{"formula": "Sc2V", "sg": "P-6m2", "xc": "DFT (PBEsol)", "theoretical energy band gap [eV]": 0.00}
{"formula": "HfC (hafnium carbide)", "sg": "I4/mmm", "case": "neutral oxygen interstitial (O(i)), under -0.8% of biaxial strain in the (001) plane, 32-atom cell, C-rich", "xc": "MACE-MPA-0 (machine-learned potential)", "formation energy E_f [eV]": 0.52}
{"formula": "ScMnAu4(0 1 0) surface", "sg": "C2/m", "case": "7.2 Å film", "xc": "DFT (PBE)", "D(E) averaged from about 0.2 eV below to about 0.2 eV above EF [states/eV per atom]": 0.552, "spin polarization near the Fermi level [%]": -7.18, "maximum spin magnetic moment on a single atom [Bohr magnetons]": 4.084}
{"formula": "MoSi2-type Cr2Al(1 0 0) surface", "case": "8.9 Å film", "xc": "DFT-LDA", "remark": "doubtful: it includes the strain energy of another functional's geometry", "γ_surf [J/m2]": 3.12}
{"formula": "orthorhombic copper diselenide(1 0 0) surface", "case": "12.7 Å film", "xc": "PBE+D3(BJ)", "remark": "doubtful: it includes the strain energy of another functional's geometry", "γ_surf [J/m2]": 0.73}
{"formula": "HfZrGe2(1 0 0) surface", "sg": "Pmmn", "case": "6.0 Å film", "xc": "DFT (PBE)", "D(E) averaged from about 0.2 eV below to about 0.2 eV above EF [states/eV per atom]": 0.756}
{"formula": "WZ indium phosphide", "xc": "Vashishta (force field)", "volume per atom [A^3/atom]": 25.8, "experimental value": "InP (F-43m): volume = 25.03 Å³/atom (diffraction)"}
{"formula": "Ag (silver)", "sg": "R-3m", "case": "(0001)-oriented surface, 21.8 Å film", "xc": "DFT (PBE)", "work function φ [eV]": 4.44, "experimental value": "Ag (Fm-3m): work function = 4.52 eV"}
{"formula": "MgInAlO4", "sg": "R3m", "case": "neutral In-on-Al antisite, 28-atom cell, from the pure elements", "xc": "SevenNet-l3i5 (machine-learned potential)", "formation energy E_f [eV]": 4.18}
{"formula": "InGaSSe", "sg": "R3m", "case": "lead-for-indium substitution (Pb(In)), 1 in 7", "xc": "PBE+D3(BJ)", "unit-cell edge length a [Å]": 3.843, "unit cell dimension c [Å]": 24.04, "mean dopant-site bond length (CN = 4) [Å]": 2.738, "ΔV_atom/V_atom [%]": 1.509}
{"formula": "Ga2CS", "sg": "R3m", "case": "antimony-for-sulfur substitution (Sb(S)), 1 in 7", "xc": "DFT-LDA", "remark": "doubtful: it includes the strain energy of another functional's geometry", "energy of substitution [eV]": 3.07}
{"formula": "rock salt magnesium sulfide(0 0 1) surface", "case": "15.7 Å film", "xc": "PET-OMAD-S (machine-learned potential)", "γ_surf [J/m2]": 0.45}